Calculated properties

Zr3AlCN [P-3m1]
functional: DFT-PBEsol
ρ(300 K): 70.2 μΩ-cm

RbLiZnSe2 [I-4m2]
functional: PET-OMAD-S+D3(BJ) (machine-learned potential)
C44: 21.00 GPa
VRH Poisson's ratio: 0.232
polycrystalline longitudinal elastic wave velocity v_l: 3.663 km/s
shear sound speed (polycrystalline): 2.165 km/s
Debye temperature from elastic wave velocities: 254.9 K

Ni2CuAl [I4/mmm], -0.5% isotropic strain within the (001) plane
functional: DFT-r2SCAN
minimum optical phonon frequency ω_min at the Γ point (imaginary modes negative): 200.3 cm-1

Sr2SiAl7 [P-4m2]
functional: DFT-PBEsol
remark: doubtful
phonon-limited resistivity along the c axis at 300 K: 145.6 μΩ-cm

Pb3SnSe3Te [R3m], (0001) in-plane biaxial strain of -3%, no out-of-plane cell relaxation
functional: PET-OMat-S (machine-learned potential)
remark: without LO-TO splitting
maximum zone-center phonon frequency (no LO-TO splitting): 162 cm-1

LuCoZn [Imma]
functional: PBEsol+U
density of electronic states g(E) within roughly 0.2 eV on either side of the Fermi level: 0.648 states/eV per atom

LuMoN3 [Ama2]
functional: DFT-PBEsol
atomic volume: 13.8 Å^3/atom

Cd2Be2S3Se [Amm2], at 10 GPa
functional: DFT-HSE06
calculated direct band gap: 2.769 eV

NaRhSe2 [R3m]
functional: DFT-r2SCAN
unit-cell edge length a: 3.769 Å
unit-cell parameter c: 20.13 Å
ρ: 5.710 g/cm³
mean nearest-neighbour distance: 2.642 Å

MgAl2O4 [Cmcm], under uniaxial strain of -0.5% in the [001] direction
functional: MACE-MPA-0 (machine-learned potential)
atomic volume: 8.8 Å^3/atom
measured: unstrained MgAl2O4 (Fd-3m): volume = 9.45 Å³/atom (diffraction)

Nb2PdSi2 [Immm], under uniaxial strain of +1.5% in the [100] direction
functional: PET-OMat-S (machine-learned potential)
remark: without LO-TO splitting
maximum zone-center phonon frequency (no LO-TO splitting): 461 cm-1

Rb2PbF2Cl2 [I4/mmm], on the lattice of Cs2PbF2Cl2
functional: DFT-HSE06
calculated direct band gap: 4.629 eV

ordered Ga0.2Al0.8N [I4/m]
functional: AK13
calculated direct band gap: 4.739 eV

Hg4Br3Cl3I2 [Fmm2]
functional: rVV10
maximum zone-centre vibrational frequency of the computational cell: 213.9 cm-1

Ga2AlBSb4 [R3m]
functional: TASK
calculated E_g: 0.00 eV

CsMg2Cl5 [C2]
functional: DFT-PBEsol
ΔH_f: -1.90 eV/atom

ε-InSe [P-6m2], +1.5% uniaxial strain along [11-20]
functional: rVV10
remark: without LO-TO splitting
maximum zone-center phonon frequency (no LO-TO splitting): 209 cm-1
measured: unstrained InSe (P-6m2): highest zone-centre phonon = 226 cm⁻¹ (Raman scattering)

BaZnSi2N4 [I-4]
functional: rMGGAC
hole eff. mass (directional harmonic avg.): 1.452 m_0

In4N2AsSb [Pmm2]
functional: BEEF-vdW
ΔH_f: 0.24 eV/atom

NbCo2Cu [Fm-3m], +0.75% isotropic strain within the (001) plane
functional: DFT-PBEsol
remark: without LO-TO splitting
maximum zone-center phonon frequency (no LO-TO splitting): 251 cm-1

NiRhF6 [R-3], +1.2% isotropic strain within the (0001) plane
functional: DFT-PBEsol
atomic volume: 11.9 Å^3/atom

NaBiHf2O6 [Imm2], under uniaxial strain of +2% in the [001] direction
functional: DFT-PBEsol
calculated direct band gap: 3.383 eV

ordered Sn0.625Si0.375 [Cm]
functional: GFN1-xTB (tight binding)
remark: without LO-TO splitting
maximum zone-center phonon frequency (no LO-TO splitting): 358 cm-1

SbSeBr [P21/m]
functional: HSE06+D3
calculated E_g: 1.46 eV
measured: SbSeBr (SbSI type, Pnma): band gap = 1.84 eV

MoRu2Ni [P-6m2], at 6 GPa
functional: DFT-HSE06
calculated E_g: 0.00 eV

K2Na2Cu4TeSe3 [Cm]
functional: DFT-PBEsol
ΔH_f: -0.58 eV/atom

Ge3Si2 [I41/amd]
functional: DFT-HSE06
ΔH_f: 0.02 eV/atom

MgAg2GeS4 [P-42m]
functional: DFT-r2SCAN
ρ: 4.102 g/cm³
mean nearest-neighbour distance: 2.342 Å
unit-cell edge length a: 5.499 Å
unit-cell parameter c: 5.903 Å
avg. NN distance at the Ge site (4 neighbors): 2.239 Å

CsKAg2ZrS4 [P2], +1.2% biaxial strain in the (010) plane
functional: DFT-HSE06
calculated E_g: 2.86 eV

BaSr5Ni2O8 [C2]
functional: PET-OMat-S (machine-learned potential)
bulk elastic modulus: 81 GPa

LiNaAl2S4 [I-4]
functional: DFT-r2SCAN
minimum optical phonon frequency ω_min at the Γ point (imaginary modes negative): 115.2 cm-1
mean clamped-ion dielectric constant: 3.841
direction-averaged n(0): 1.960
birefringence Δn (n_e − n_o): 0.017

ordered Sn0.75Ge0.25 [P-4m2]
functional: GFN1-xTB (tight binding)
mixing enthalpy (reference states: Ge and Sn, both in space group Fd-3m): -182.1 meV/atom